TiSe2 (titanium(IV) selenide), nanosheet / DFT-PBEsol / calculated direct gap E_g,dir: 0.749 eV
rhombohedral GaLaO3, under biaxial strain of -1.2% in the (0001) plane / DFT-r2SCAN / calculated direct gap E_g,dir: 4.866 eV; vs experiment: unstrained GaLaO3 (Pnma): band gap 4.4 eV
ordered Ge0.375Si0.625 (No. 25), under biaxial strain of +2% in the (001) plane / DFT-r2SCAN / calculated direct gap E_g,dir: 0.473 eV
LaScTa2O8 (No. 3), cell parameters taken from LaYTa2O8 / PBE0 / calculated direct gap E_g,dir: 6.283 eV
Al4NPAs2 (No. 8), under biaxial strain of -1.5% in the (001) plane / DFT-r2SCAN / calculated direct gap E_g,dir: 0.363 eV
InGaS3 (No. 155) / HSE06@PBE / calculated direct gap E_g,dir: 1.536 eV; vs experiment: InGaS3 (P61): band gap 2.73 eV (imaging spectroscopic ellipsometry)
Sb2S3 (diantimony trisulfide), nanosheet, +2% in-plane biaxial strain / DFT-HSE06 / calculated direct gap E_g,dir: 2.013 eV
CaZn3S4 (No. 156) / HSE06@PBE / calculated direct gap E_g,dir: 3.157 eV
Sr3HfTiO7 (No. 107), under biaxial strain of -1.2% in the (001) plane / PBE0 / calculated direct gap E_g,dir: 4.428 eV
Cd2SSe (Cm), +1% biaxial strain in the (100) plane / DFT-PBE / calculated direct gap E_g,dir: 0.705 eV
t-hafnium(IV) oxide / GW (G₀W₀@LDA) / calculated direct gap E_g,dir: 6.554 eV; vs experiment: HfO2 (monoclinic, P21/c): smallest direct gap 5.61 eV (powder, 300 K, diffuse reflectance)
ordered Mg0.25Zn0.75O (No. 6) / GW (G₀W₀@PBE) / calculated direct gap E_g,dir: 2.423 eV; vs experiment: Mg0.25Zn0.75O (alloy, P63mc): band gap 3.83 eV (film, optical absorption)
LiAlHf2O6 (No. 123) / DFT-HSE06 / calculated direct gap E_g,dir: 1.515 eV
CdSnO3 (cadmium metastannate) (No. 12), under biaxial strain of -1.2% in the (001) plane / DFT-PBEsol / calculated direct gap E_g,dir: 0.465 eV; vs experiment: unstrained CdSnO3 (Pnma): optical gap 3.0 eV (at an unstated temperature)
Mg3ZnO4 (Pm-3m), +2% biaxial strain in the (001) plane / HSE06@PBE / calculated direct gap E_g,dir: 4.605 eV
TiSiO4 (P-6m2) / B3LYP / calculated direct gap E_g,dir: 5.729 eV
Ti3GeO8 (Cmmm), on the lattice of Sn3GeO8 / GLLB-SC / calculated direct gap E_g,dir: 2.961 eV
ferroelectric sodium nitrite / PBE0@PBE / calculated direct gap E_g,dir: 5.392 eV; vs experiment: optical gap 3.14 eV (293 K)
BaZnF4 (R-3m) / r2SCAN0 / calculated direct gap E_g,dir: 7.766 eV
Sc3GaN4 (R-3m) / r2SCAN+D3(BJ)-ATM / calculated direct gap E_g,dir: 1.965 eV
HfWO5 (No. 31), at 16 GPa / DFT-r2SCAN / calculated direct gap E_g,dir: 1.193 eV
SrTiO3 (Amm2), -3% uniaxial strain along [001] / B3LYP / calculated direct gap E_g,dir: 3.918 eV; vs experiment: unstrained SrTiO3 (cubic perovskite): smallest direct gap 3.75 eV (Γ-Γ)
Al3GaN4 (P3m1), +3% shear strain between [1-100] and [0001] / HSE06@PBE / calculated direct gap E_g,dir: 4.430 eV; vs experiment: Al0.75Ga0.25N (alloy, wurtzite, P63mc): band gap 5.25 eV (film, 300 K, deep-UV photoluminescence)
ordered Na0.5Li0.5NbO3 (No. 146), under biaxial strain of +3.6% in the (0001) plane, other dimensions fixed / DFT-PBE / calculated direct gap E_g,dir: 3.055 eV
ordered Sn0.5Ge0.5Te (No. 160), under biaxial strain of +2% in the (0001) plane, other dimensions fixed / DFT-PBE / calculated direct gap E_g,dir: 0.442 eV
ordered In0.5Al0.5As0.5Sb0.5 (No. 25), +3.6% strain along the [001] axis, no transverse cell relaxation / SCAN / calculated direct gap E_g,dir: 0.154 eV
ordered GeS0.25Te0.75 (No. 6), under biaxial strain of +1.5% in the (001) plane / HSE06@PBE (remark: doubtful: the k-points may have missed a band edge, or a crossing of bands) / calculated direct gap E_g,dir: 0.850 eV
TlCaF3 (No. 221), cell parameters taken from CsCaF3 / DFT (LDA) / calculated direct gap E_g,dir: 4.199 eV
Cd2ZnSe3 (No. 156), under biaxial strain of +0.75% in the (11-20) plane / HSE06@PBE / calculated direct gap E_g,dir: 1.443 eV; vs experiment: unstrained Cd2ZnSe3 (alloy, P63mc): band gap 1.99 eV (295 K, photoluminescence)
ordered Cd0.25Hg0.25Zn0.5S (No. 156), at 2 GPa / HSE06@PBE / calculated direct gap E_g,dir: 1.662 eV
beta-trigermanium tetranitride / DFT-PBEsol / calculated direct gap E_g,dir: 2.122 eV
SiPS3 (No. 7) / DFT-HSE06 / calculated direct gap E_g,dir: 2.471 eV